First-principles data

PET-OMAD-S (machine-learned potential) predicts that Li3Tl in Fm-3m (remark: without LO-TO splitting) has a top zone-centre optical mode of 344 1/cm.
SevenNet-l3i5+D3(BJ) (machine-learned potential) predicts that trigonal lithium ruthenium fluoride LiRuF₆ in #149 ((0001)-plane biaxial strain: +1.2%) (remark: without LO-TO splitting) has a top zone-centre optical mode of 618 1/cm.
PBE0-1/3 gives monoclinic GaAlSSe₂ in #9 (remark: without LO-TO splitting) a top zone-centre optical mode of 491 1/cm.
SevenNet-l3i5 (machine-learned potential) gives Na2YInO4 in P2/m (remark: without LO-TO splitting) a top zone-centre optical mode of 494 1/cm.
PBEsol gives L12 tantalum trialuminide (remark: without LO-TO splitting) a top zone-centre optical mode of 337 1/cm.
PET-MAD-S 1.6+D3(BJ) (machine-learned potential) predicts that monoclinic indium monoselenide in #12 ((100)-plane biaxial strain: -1.5%) (remark: doubtful: it relaxed to a cell whose proportions differ from the given one's by over 8%; without LO-TO splitting) has a top zone-centre optical mode of 229 1/cm. As measured, unstrained InSe (gamma (layered), R3m) has a highest zone-centre phonon of 227 cm⁻¹ (Raman).
PET-MAD-S 1.6 (machine-learned potential) predicts that Cd3HgTe4 in R3m (at 0.5 GPa) (remark: without LO-TO splitting) has a top zone-centre optical mode of 158 1/cm.
Stillinger-Weber (force field) predicts that trigonal cadmium mercury zinc telluride Cd₃HgZn₂Te₆ in #156 (remark: without LO-TO splitting) has a top zone-centre optical mode of 263 1/cm.
r2SCAN predicts that Zr2InAl in P4/mmm (remark: without LO-TO splitting) has a top zone-centre optical mode of 306 1/cm.
r2SCAN gives monoclinic cesium palladium iodide CsPdI₃ in #12 (remark: without LO-TO splitting) a top zone-centre optical mode of 214 1/cm.
PBEsol gives tetragonal Ti₂Ag intermetallic in #139 (-1% strain applied along the [100] axis) (remark: without LO-TO splitting) a top zone-centre optical mode of 295 1/cm.
r²SCAN+D3(BJ)-ATM predicts that tetragonal titanium tin oxide TiSnO₄ in #109 (remark: without LO-TO splitting) has a top zone-centre optical mode of 787 1/cm.